DFT results

Ru1 V2 (P$\bar{3}$m1, #164); PET-OMat-S (machine-learned potential); bulk elastic modulus: 226 GPa
Al1 Ba2 O6 Ta1 (Fm$\bar{3}$m, #225), under 4 GPa pressure; r2SCAN+D3(BJ)-ATM; ε(0): 20.7
Pb3 S2 Se2 Zn1 (R3m, #160); r2SCAN; mean atomic volume: 26.0 Å^3/atom
C2 Ga1 Ge1 Mo4 (P$\bar{6}$m2, #187); HSE06; electronic density of states near the Fermi level (within about 0.2 eV): 0.406 states/eV per atom
Ba4SiGe3O12 (P1); PBEsol; calculated E$_{g}$: 3.71 eV
C3 Lu2 N6 (R$\bar{3}$c, #167); r2SCAN; one-third of the trace of the high-frequency dielectric tensor: 3.631; static refractive index n(0) averaged over directions: 1.906; double refraction (n$_{e}$ − n$_{o}$): 0.555
Cs2 H4 Pb1 (I4/mmm, #139); HSE06; calculated smallest valence-to-conduction band gap at the same k-point: 0.603 eV
Mg1 O6 V2 (C2/m, #12), under biaxial strain of +0.8% in the (001) plane; r2SCAN (remark: doubtful: this method may have relaxed the cell to another structure than the given one); E$_{strain}$: 0.210 meV atom⁻¹; ⟨σ$_{∥}$⟩ (tension positive): 0.357 GPa
AlN (F-43m), +3% uniaxial strain along [001]; PBEsol+D3(BJ); mean atomic volume: 10.5 Å^3/atom; vs measured: unstrained AlN (P63mc): volume = 10.43 Å³/atom (diffraction)
Al5 As4 In1 Sb2 (P3m1, #156); LAK; calculated E$_{g}$: 0.21 eV
Ra2ZnF6 (P-3m1); HSE06; calculated smallest valence-to-conduction band gap at the same k-point: 7.649 eV
Sr3Al2O6 (I4/mmm), +1.6% biaxial strain in the (001) plane, other dimensions held; r2SCAN; E$_{strain}$: 6.626 meV atom⁻¹; ⟨σ$_{∥}$⟩ (tension positive): 5.255 GPa
CdSnSb2 (I-42d), +1.2% biaxial strain in the (100) plane; r2SCAN+rVV10; E$_{strain}$: 1.642 meV atom⁻¹; ⟨σ$_{∥}$⟩ (tension positive): 0.632 GPa
Ca1 P1 Ru2 Si1 (I4mm, #107); PET-OMat-S (machine-learned potential); single-crystal elastic constant C44: 68.42 GPa; Hill-averaged Poisson ratio: 0.236; polycrystalline longitudinal elastic wave velocity v$_{l}$: 6.013 km s⁻¹; aggregate shear-wave velocity V$_{S}$: 3.536 km s⁻¹; θ$_{D}$^el: 457.8 K
Au1 Rb1 S1 Se1 (Pmc2$_{1}$, #26); WC; mean atomic volume: 26.8 Å^3/atom
WC-type MoP, uniaxial strain ∥ [1$\bar{1}$00]: +0.8%; r2SCAN (remark: without LO-TO splitting); top zone-centre optical mode: 409 cm-1; vs measured: unstrained MoP (P-6m2): highest zone-centre phonon = 409 cm⁻¹ (single crystal, Raman at room temperature)